Computed values

Calculations on SnSi2Ge3 (P3m1) with PET-OMat-S (machine-learned potential) yield a volume of 24.4 A^3/atom.

Calculations on RuSe2 (Pa-3) with PBEsol yield a volume of 17.3 A^3/atom. In the lab, it shows a volume of 17.42 Å³/atom (diffraction).

With PBE, we obtain for CuPt-ordered InAlP2 (R3m) a volume of 23.5 A^3/atom.

Calculations on In2Sc3AlN6 (Cm) with PBEsol yield a volume of 13.7 A^3/atom.

With MEAM (force field), we obtain for hcp Ni (P63/mmc) a volume of 10.9 A^3/atom. In experiments on Ni (Fm-3m), the volume is 10.94 Å³/atom (diffraction).

With PBE+D3, we obtain for Bi4O4TeSe (Cmmm) a volume of 20.0 A^3/atom.

Calculations on WC-type NbN (P-6m2) with PET-MAD-S 1.6 (machine-learned potential) yield a volume of 11.0 A^3/atom. In experiments on it, the volume is 10.44 Å³/atom (diffraction).

Calculations on B2 YZn with PET-OMat-S (machine-learned potential) yield a volume of 22.9 A^3/atom. Measurements on it find a volume of 22.56 Å³/atom (diffraction).

With r2SCAN, we obtain for Ta2MoN3 (R32) a volume of 10.6 A^3/atom.

Calculations on Sb4SeS5 (Cm) with PET-OMAD-S+D3(BJ) (machine-learned potential) yield a volume of 22.8 A^3/atom.

Calculations on ScGaO3 (Pnma) with r2SCAN yield a volume of 10.1 A^3/atom.

With PBEsol, we obtain for Cs2MgCdBr6 (P-3m1) a volume of 32.8 A^3/atom.